PBEsol predicts that SrCd2Sb2 (P-3m1) has a crystal density of 6.237 g/cm3, a nearest-neighbor distance averaged over all atoms of 2.958 Å, a lattice parameter a of 4.702 Å, a length of lattice vector c of 7.732 Å and an avg. NN distance at the Cd site (4 neighbors) of 2.888 Å. Measurements on it find a = 4.709, c = 7.822 Å (diffraction).
r2SCAN gives HfZrC2 (I41/amd) a volume per atom of 12.8 Å³ per atom.
r2SCAN predicts that Be2CaP2 (P-3m1) has a theoretical band gap E_g of 1.03 eV.
PBEsol predicts that beryllium carbide (Be2C) (Fm-3m) has a volume per atom of 6.7 Å³ per atom. Experiment gives it a volume of 6.77 Å³/atom (diffraction).
PBEsol predicts that BGaP2 (P-4m2) has an elastic Debye temperature θ_D of 619.1 K.
PBEsol predicts that α-lithium oxide ((001) plane strained biaxially by -2%) has a lowest optical phonon frequency at Γ (imaginary shown as negative) of 474.2 cm⁻¹, a Tr(κ_L)/3 at 300 K of 25.35 W m⁻¹ K⁻¹, a lattice thermal conductivity κ_L along c at 300 K of 26.25 W m⁻¹ K⁻¹ and a direction-averaged lattice contribution to the thermal conductivity at 300 K with every element isotopically pure of 26.34 W m⁻¹ K⁻¹.
PBEsol predicts that B2 HgLa has a C44 of 28.02 GPa, a VRH Poisson's ratio of 0.368, a longitudinal sound velocity v_l (polycrystalline) of 2.853 km s⁻¹, a speed of sound (shear waves, polycrystal) of 1.302 km s⁻¹ and an elastic Debye temperature θ_D of 143.4 K.
r2SCAN gives PtS (P42/mmc) (-1.5% biaxial strain in the (001) plane) a lattice parameter a of 3.444 Å, a length of lattice vector c of 6.186 Å, a crystal density of 10.28 g/cm3, a nearest-neighbor distance averaged over all atoms of 2.314 Å, a shortest center-to-vertex distance in the S coordination polyhedron of 2.314 Å and a first-shell S bond distance (max.) of 2.314 Å. Measurements on unstrained PtS (P42/mmc) find a density of 10.25 g/cm³. Measurements on unstrained PtS (tetragonal, P42/mmc) find a = 3.48, c = 6.11 Å (X-ray diffraction).
r2SCAN gives molybdenum (Mo) ((001) plane strained biaxially by -1.6%) a theoretical band gap E_g of 0.00 eV. Measurements on unstrained Mo (Im-3m) find a band gap of 0 eV (a metal, no gap).
LDA predicts that AlGaInP3 (P3m1) (uniaxial [0001] strain of +2.4%, laterally clamped) has a theoretical min. direct gap of 0.994 eV.
PBEsol gives cubic lithium antimonide (+1.6% [110] uniaxial strain) a shear modulus (VRH average) of 26.87 GPa, an isotropic Young's modulus in the Voigt–Reuss–Hill (VRH) scheme of 63.15 GPa, a strain energy E_s of 0.884 meV atom⁻¹, a uniaxial tensile stress (negative in compression) of 1.019 GPa and a VRH Poisson's ratio of 0.175.
PBEsol gives NaCl-type barium sulfide ((110) plane strained biaxially by -0.8%) a lowest optical phonon frequency at Γ (imaginary shown as negative) of 145.7 cm⁻¹, an average high-frequency dielectric constant of 5.074 and a zero-frequency electronic refractive index (directional average) of 2.252. Experimentally, unstrained BaS (Fm-3m) has a refractive index of 2.16 (at 590 nm). Experimentally, unstrained BaS (rock-salt, Fm-3m) has an electronic permittivity of 4.5.
r2SCAN predicts that AlLaSi (P-6m2) has an average Fermi velocity of 4.380 10⁵ m/s, an orientationally averaged unscreened plasma frequency of 2.382 eV, an unscreened plasma energy in the basal plane of 2.442 eV, a directionally averaged resistivity–mean free path product of 43.62 10⁻¹⁶ Ω m², a basal-plane ρλ of 40.99 10⁻¹⁶ Ω m² and a (ρλ)_c of 50.03 10⁻¹⁶ Ω m². Measurements on AlLaSi (I41md) find a plasma energy of 1.49 eV (single crystal, 295 K, infrared reflectivity).
PBEsol gives YAg (Pm-3m) (on the lattice of YIn) a nearest-neighbor distance averaged over all atoms of 3.209 Å and an avg. NN distance at the Ag site (8 neighbors) of 3.209 Å.
PET-OMAD-S (machine-learned potential) predicts that CuAu-ordered AsGa2P (remark: without LO-TO splitting) has a maximum zone-center phonon frequency (no LO-TO splitting) of 340 cm⁻¹.
PET-OMAD-S (machine-learned potential) gives CaNi2P2 (I4/mmm) a C44 of 89.11 GPa, a VRH Poisson's ratio of 0.248, a longitudinal sound velocity v_l (polycrystalline) of 6.516 km s⁻¹, a speed of sound (shear waves, polycrystal) of 3.772 km s⁻¹ and an elastic Debye temperature θ_D of 519.3 K.
PBEsol predicts that palladium (Pd) (uniaxial [001] strain of +2.4%, laterally clamped) has a basal-plane ρλ of 4.163 10⁻¹⁶ Ω m², a (ρλ)_c of 4.101 10⁻¹⁶ Ω m², a strain energy E_s of 6.560 meV atom⁻¹ and a uniaxial tensile stress (negative in compression) of 5.594 GPa.
WC predicts that AgW3 (Pm-3m) has a theoretical band gap E_g of 0.00 eV.
rigid-ion Morse (force field) predicts that zirconia (ZrO2) (P42/nmc) (+3% [110] uniaxial strain) (remark: doubtful) has a volume per atom of 11.2 Å³ per atom. Experiment gives unstrained ZrO2 (P42/nmc) a volume of 11.13 Å³/atom (diffraction).
r2SCAN+rVV10 predicts that perovskite KMgF3 (Pm-3m) (+1.6% biaxial strain in the (001) plane) has a volume per atom of 12.6 Å³ per atom. In experiments on unstrained KMgF3 (Pm-3m), the volume is 12.67 Å³/atom (diffraction).
PBEsol gives AlCu (P63/mmc) a phonon resistivity ρ_ph perpendicular to c at T = 300 K of 8.729 μΩ-cm, a c-axis electron-phonon resistivity at 300 K of 7.198 μΩ-cm, an electron-phonon coupling parameter of 0.278 and an electron mean free path λ (300 K) of 17.18 nm. Experimentally, AlCu (C2/m) has a resistivity of 11.4 μΩ cm. Experimentally, AlCu (body-centered orthorhombic) has a resistivity of 11.4 μΩ cm.
PBEsol predicts that TaNb3P4 (C2) has a theoretical band gap E_g of 0.00 eV.
PBEsol+D3 predicts that zincblende zinc sulfide (F-43m) (at 6 GPa) has a harmonic average of the effective mass of holes over crystal directions of 0.368 m₀. In experiments on ZnS (zincblende, F-43m) at ambient pressure, the hole mass is 0.59 m_e (300 K).
PW91 predicts that Mo2PtW (P4/mmm) has a volume per atom of 15.7 Å³ per atom.
r2SCAN gives Au2Ba (P6/mmm) ((10-10) plane strained biaxially by +0.5%) a theoretical band gap E_g of 0.00 eV.
PBEsol predicts that AlGa2N3 (P3m1) has a volume per atom of 11.1 Å³ per atom.
PET-OMAD-S (machine-learned potential) predicts that aluminum nitride (AlN) ((0001) plane strained biaxially by +2.4%) has a volume per atom of 10.8 Å³ per atom. Experiment gives unstrained AlN (P63mc) a volume of 10.43 Å³/atom (diffraction).
PET-MAD-S 1.6 (machine-learned potential) predicts that N2NbTa (P-3m1) has a C44 of 183.5 GPa, a VRH Poisson's ratio of 0.215, a longitudinal sound velocity v_l (polycrystalline) of 6.559 km s⁻¹, a speed of sound (shear waves, polycrystal) of 3.953 km s⁻¹ and an elastic Debye temperature θ_D of 591.6 K.
GW (G0W0 from PBEsol) predicts that LiNaSe (F-43m) has a theoretical band gap E_g of 4.09 eV.
HSE06@PBE predicts that AlN2Y (P3m1) has a theoretical min. direct gap of 3.581 eV.
RPBE gives InN2Sc (P3m1) an effective mass of electrons of 0.20 m₀.
PBEsol gives rutile magnesium fluoride (P42/mnm) (-1% [001] uniaxial strain) a mean ε_trans of 0.281 %.